First-principles data

[DFT (r2SCAN)] KNd2CuS4 (Cmcm): atomic volume = 24.7 Å3/atom [experiment: volume 24.27 Å³/atom (diffraction)]
[DFT (r2SCAN)] WReAlSi3 (Amm2): atomic volume = 13.4 Å3/atom
[DFT (r2SCAN)] LiSr4(PO4)3 (I-42d): atomic volume = 13.9 Å3/atom
[DFT (r2SCAN)] Sc6Os6InGa16 (Fm-3m): enthalpy of formation = -0.48 eV per atom
[DFT (r2SCAN)] ScFeOs2Al2 (P-3m1), (01-12) surface: workfunction = 4.34 eV
[DFT (r2SCAN)] Er4Mg3Si2 (P2/m): atomic volume = 24.1 Å3/atom
[r2SCAN+rVV10] KW3Te3 (21-30) surface (P63/m): surface energy per unit area = 0.33 J/m^2
[hybrid DFT (HSE06)] Gd2TiO5 (C2/c): enthalpy of formation = -3.41 eV per atom
[DFT (r2SCAN)] L12 Pt3In, Vac_Pt⁰, Pt-rich conditions: formation enthalpy = 1.06 eV
[DFT (r2SCAN)] CeSc2In9(BO3)12 (P312) (remark: the magnetic order is undecided): maximum local magnetic moment = 0.96 μB, Js = 0.02 T, ferromagnetic stabilization energy relative to the lowest competing magnetic order = 0.0 meV per magnetic atom
[DFT (r2SCAN)] ordered ScGa0.5Al0.5O3 (112) surface (P21/c): surface energy per unit area = 1.53 J/m^2
[r2SCAN+rVV10] ZrNi8InGa6 (P4/mmm): crystallographic density Dx = 8.92 g/cc, decomposition energy (negative if stable) = 61 meV per atom, atomization energy per atom = 4.51 eV per atom, electronic density of states at the Fermi level N(EF) = 0.43 per eV per atom
[DFT (r2SCAN)] Ti16IrPt15Ge16 (I-43m): G = 61 GPa, Young's modulus (Y) = 163 GPa
[r2SCAN+rVV10] CsAsS3 (Cmce): elongation of the crystal's equilibrium form = 1.06, equilibrium morphology flatness = 1.28, surface area fraction of the dominant form on the equilibrium crystal shape = 40 %, Wulff-shape surface energy Σγ_hkl A_hkl/ΣA_hkl = 0.18 J/m^2, E_f of a 5 nm nanoparticle = -0.615 eV per atom
[the study of a defect in HSE06 (with r2SCAN+rVV10's lattice and size correction)] TiSn3O8 (P2), H_i: Hi donor depth below the CBM, calculated with the HSE06 hybrid functional = 0.71 eV, min(ET − EV, EC − ET) for the deepest defect level in HSE06 = 0.71 eV, HSE06 defect formation energy of interstitial hydrogen in the +1 charge state (Fermi level at the VBM, H2 gas reservoir) = -2.49 eV
[hybrid DFT (HSE06)] Nd2SiO5 (C2/c) (remark: 4f levels left out): theoretical band gap Eg = 6.27 eV